Calculated properties

SnGaAlCd$_3$O$_8$ (space group Cm), +2% (010) biaxial strain, out-of-plane dimension fixed by GGA-PBE => energy relative to the unstrained structure 9.610 meV/atom, average in-plane stress (tensile positive) 5.932 GPa
Pd by GGA-PBEsol => elastic constant C$_{44}$ 76.34 GPa, Poisson's ratio (Hill) 0.380, polycrystalline longitudinal elastic wave velocity v$_l$ 4.755 km/s, polycrystalline shear wave velocity 2.094 km/s, Debye temperature Θ$_D$ from the average sound velocity 288.3 K [measured: C44 70.8 GPa (fcc, single crystal), Poisson's ratio 0.39 (296 K, annealed), longitudinal speed of sound 4540 m/s (fcc, 293 K), transverse speed of sound 1900 m/s (fcc), Debye temperature 270 K (resistivity, high-temperature value, from about a third of theta to theta)]
NbBiSe$_4$ (space group P-6m2) by DFT-LDA => density of electronic states g(E) within roughly 0.2 eV on either side of the Fermi level 0.853 states/eV per atom
YSi$_2$NbO$_8$ (space group I-4m2) by MACE-MPA-0 (machine-learned potential) => elastic constant C$_{44}$ 68.79 GPa, Poisson's ratio (Hill) 0.322, polycrystalline longitudinal elastic wave velocity v$_l$ 8.014 km/s, polycrystalline shear wave velocity 4.110 km/s, Debye temperature Θ$_D$ from the average sound velocity 606.6 K
Al$_3$ScO$_6$ (space group P-3m1), pressurized to 8 GPa by PET-MAD-S 1.6 (machine-learned potential) => mean atomic volume 9.4 Å^3/atom
CaB$_2$PtO$_6$ (space group R-3), +1.5% (10-10) biaxial strain, out-of-plane dimension fixed by PW91 (remark: doubtful) => directionally averaged hole effective mass (harmonic mean) 2.206 m_0
fluorite-type NiSi$_2$ by optB88-vdW => bulk modulus K 132 GPa
WSnO$_5$ (space group Pmn2$_1$) by WC (remark: doubtful) => directionally averaged hole effective mass (harmonic mean) 2.134 m_0
Pd$_4$Fe (space group R-3m), lattice fixed to that of FeCu$_4$ by optB88-vdW => net magnetization 0.68 Bohr magnetons per atom
rock-salt KBr (space group Fm-3m) by r²SCAN => calculated density 2.739 g/cm^3, mean NN distance 3.304 Å, lattice parameter along the a axis 6.608 Å, mean Br-site bond distance (CN = 6) 3.304 Å [measured: density 2.75 g/cm³ (rocksalt), a = 6.59 Å (298 K)]
Cd2HgS2Se (space group P3m1), at 2 GPa by Stillinger-Weber (force field) => mean atomic volume 25.0 Å^3/atom
ZrSiC$_2$ (space group P6$_3$mc) by PET-OMat-S (machine-learned potential) (remark: without LO-TO splitting) => top zone-centre optical mode 775 cm^-1
Cd$_4$S$_2$SeTe (space group R3m) by GGA-PBE => formation energy per atom -0.56 eV per atom
ordered Mg$_{0.75}$Zn$_{0.25}$O (space group R-3m) by PET-OMat-S+D3(BJ) (machine-learned potential) => mean atomic volume 9.5 Å^3/atom
LiNbO3-type SnMgO$_3$, pressurized to 5 GPa by HSE06@PBE => theoretical minimum direct energy gap 4.474 eV
Mo4Se5Te3 (space group Pm), -0.5% biaxial strain in the (001) plane by PBE+D3(BJ) => mean atomic volume 21.3 Å^3/atom
cubic TiSrO$_3$ (space group Pm-3m) by GGA-PBEsol => VRH shear modulus G 123.4 GPa, Hill-averaged Young's modulus 304.9 GPa, elastic constant C$_{11}$ 362.6 GPa, elastic constant C$_{12}$ 106.7 GPa, elastic constant C$_{44}$ 120.5 GPa [measured: shear modulus 116.8 GPa, Young's modulus 285 GPa, C11 318.1 GPa (single crystal, 293 K, ultrasonic), C12 102.5 GPa (cubic perovskite, single crystal, 295 K), C44 123.5 GPa (cubic perovskite, single crystal, 295 K)]
Nb$_2$S$_5$ (space group Pbam), pressurized to 7.5 GPa by PW91 (remark: doubtful: it includes the strain energy of another functional's geometry) => enthalpy difference with respect to the I4/mmm structure -541.2 meV/atom
EuLiAs (space group Pnma) by PBE+U => formation energy per atom -1.04 eV per atom
Ni$_4$WTi (space group C2/m), (010) biaxial strain, ε = -2% by MACE-MPA-0 (machine-learned potential) => mean atomic volume 12.3 Å^3/atom
ordered Sn$_{1.5}$Ge$_{0.5}$C (space group I-4m2) by DFT-LDA => density of electronic states g(E) within roughly 0.2 eV on either side of the Fermi level 0.040 states/eV per atom, VRH shear modulus G 64.46 GPa, Hill-averaged Young's modulus 159.8 GPa, elastic constant C$_{11}$ 202.0 GPa, elastic constant C$_{12}$ 35.01 GPa, elastic constant C$_{13}$ 71.25 GPa
Al5BN6 (space group R3), -0.5% biaxial strain in the (0001) plane by GGA-PBEsol => m$_e$* 0.35 m_0
Ag2ClBr (space group Imma) by GGA-PBE => lattice parameter along the a axis 8.103 Å, b-axis length 11.47 Å, lattice constant c 8.089 Å, calculated density 5.848 g/cm^3, mean NN distance 2.846 Å, distance from silver to the closest atom in its first coordination shell 2.825 Å
AlN by r2SCAN+rVV10 => mean atomic volume 10.4 Å^3/atom [measured: volume 10.43 Å³/atom (diffraction)]